Simulation summary

| Formula | Space group | Case | Theory | Remark | Result | measured |
|---|---|---|---|---|---|---|
| α-CTa2 | - | - | PW91 | - | computed bandgap energy 0.00 eV | band gap 0 eV (a metal, no gap) |
| rubidium chromium fluoride (Rb2CrF6) | #225 | +3% biaxial strain parallel to (001) | DFT-PBEsol | doubtful: the average over energy may be far from the value at the Fermi level itself, and can even change the other way | density of states N(E) averaged over approximately E_F ± 0.2 eV 0.825 states/eV per atom | - |
| vanadium tin platinum selenide (VSnPtSe6) | #156 | - | DFT-r2SCAN | - | total magnetic moment per atom 0.14 μB per atom | - |
| Cs2Cd2Cl3I3 | #115 | - | PET-OMAD-S (machine-learned potential) | - | volume 34.8 A^3/atom | - |
| hafnium molybdenum selenide (HfMoSe4) | #164 | +1.5% biaxial strain parallel to (0001) | PBE+D3(BJ) | - | out-of-plane strain normal to (0001) -0.637 % | - |
| AlB2-type MgB2 | #191 | - | revPBE | - | lowest zone-centre optic mode frequency (negative when imaginary) 329.4 cm⁻¹ | - |
| fluorite HfO2 | - | under an applied pressure of 12 GPa | GW (G₀W₀@LDA) | - | computed lowest direct band-gap energy E_dir 5.684 eV | HfO2 (monoclinic, P21/c) at ambient pressure: smallest direct gap 5.61 eV (powder, 300 K, diffuse reflectance) |
| θ-Al2O3 | #12 | under an applied pressure of 7.5 GPa | DFT-PBEsol | - | lattice parameter along the a axis 11.64 Å; length of lattice vector b 2.898 Å; lattice parameter c 5.613 Å; D_calc 3.689 g/cc; avg. NN distance r_NN 1.781 Å; shortest O nearest-neighbour distance 1.755 Å | Al2O3 (C2/m): a = 11.854, b = 2.904, c = 5.622 Å (neutron powder diffraction, on the paper's own axes); Al2O3 (θ, C2/m) at ambient pressure: density 3600 kg/m³, or 3.6 g/cm³ (approximate value) |
| Co4Al3Si | R3 | +1.6% biaxial strain in the (0001) plane | DFT-r2SCAN | - | total magnetic moment per atom 0.35 μB per atom | - |
| zinc gallium aluminum oxide (ZnGaAlO4) | #74 | - | PBE+D3(BJ) | doubtful | m_h* (harmonic average over directions) 1.633 m_e | - |
| barium strontium titanium oxide (BaSrTi2O6) | #38 | - | DFT-HSE06 | - | computed lowest direct band-gap energy E_dir 3.963 eV | BaSrTi2O6 (alloy, Pm-3m): smallest direct gap 3.96 eV (film, optical transmittance) |
| Heusler TaRu2Al | Fm-3m | at 5 GPa | WC | - | density of states N(E) averaged over approximately E_F ± 0.2 eV 0.034 states/eV per atom | - |